When WNb$_{11}$ in #71 (P = 5 GPa) is calculated with r2SCAN meta-GGA, the density of states within about 0.4 eV of the Fermi level is 1.244 states/eV per atom.

We ran optPBE-vdW on Cu$_{2}$MgO$_{3}$ in #59 (-1% uniaxial deformation along [100]) and found that its volume is 10.4 Å³ per atom. As measured, unstrained Cu2MgO3 (Pmmn) has a volume of 9.94 Å³/atom (diffraction).